With PBEsol+D3, we obtain for the (110) facet of strontium hexaboride (space group Pm-3m) (thickness t = 5.9 Å) (remark: doubtful) a vacuum work function of 4.83 eV. When SrB6 (Pm-3m) is measured, the work function is 2.67 eV (thermionic emitter).

With hybrid DFT (HSE06), we obtain for the (11-20) surface of CaCd2As2 (space group P-3m1) (8.7 Å film) a VBM depth below vacuum of 4.52 eV.

With DFT-PBE, we obtain for the (11-20) facet of GePt2SiZr2 (space group R3m) (thickness t = 8.7 Å) (remark: doubtful: the gap is so narrow that the bands may be crossed or inverted) a theoretical E_gap of 0.05 eV.

Calculations on BGaP2 (space group P3m1) with DFT-PBE yield a CBM effective mass of 0.32 m₀.

With revPBE, we obtain for HfRu2Si2Sr (space group P4mm) a D(E) averaged from about 0.4 eV below to about 0.4 eV above E_F of 0.654 states/eV per atom.

Calculations on Al2Cu (space group C2/m) with DFT-PBE yield a V/N of 14.7 A^3/atom. In the lab, Al2Cu (I4/mcm) shows a volume of 14.96 Å³/atom (diffraction).

With DFT-PBE, we obtain for HfGeO4 (space group P2/c) an enthalpy of formation of -2.51 eV atom⁻¹.

With DFT-PBE, we obtain for BiBr9Cs3Sb (space group P3m1) a CBM effective mass of 0.44 m₀.

Calculations on Co6MoSi6 (space group P6/mmm) with DFT-PBE yield a wavenumber of the lowest-lying optical phonon at the Brillouin zone centre (negative if imaginary) of -87.42 cm⁻¹.

With DFT-PBEsol, we obtain for a Co-on-Ni substitution (site 1 of 2) in GeNi2Si (space group P21/m) (6.25% Co-doped) an a-axis lattice constant of 5.230 Å, a b lattice parameter of 3.345 Å, a lattice constant c of 5.688 Å, an average distance from the impurity site to the 10 nearest atoms of 2.503 Å and a relative change in volume per atom of -0.215 %.

Calculations on the (100) facet of CdHf4Pt (space group C2/m) (thickness t = 11.3 Å) with DFT-PBEsol yield a surface energy per unit area of 2.72 J m⁻².

With DFT-PBEsol, we obtain for a slab model of the (110) surface of BrCaPSr (ca. 9 Å thick, in the ordered crystal's own setting, outermost Ca sites occupied by Zn) a D(E) averaged from about 0.2 eV below to about 0.2 eV above E_F of 0.531 states/eV per atom.

With DFT-PBEsol, we obtain for La3Ag3AuSn4 (space group Cm) a V/N of 24.3 A^3/atom.

With DFT-PBEsol, we obtain for HTaV (space group Cm) a D(E) averaged from about 0.2 eV below to about 0.2 eV above E_F of 0.623 states/eV per atom and a ⟨v_F⟩ of 4.443 10⁵ m/s.

With DFT-PBE, we obtain for the (100) facet of GeO4Sn (space group Cmmm) (thickness t = 6.5 Å) a surface energy per unit area of 0.81 J m⁻².

Calculations on rutile-type tungsten dioxide with DFT-PBE yield an a-axis lattice constant of 4.997 Å, a lattice constant c of 2.700 Å, a density of 10.63 g/cm³, an average nearest-neighbor distance of 1.982 Å and a shortest nearest-neighbor distance of 1.982 Å. In the lab, WO2 (P21/c) shows a density of 11.05 g/cm³.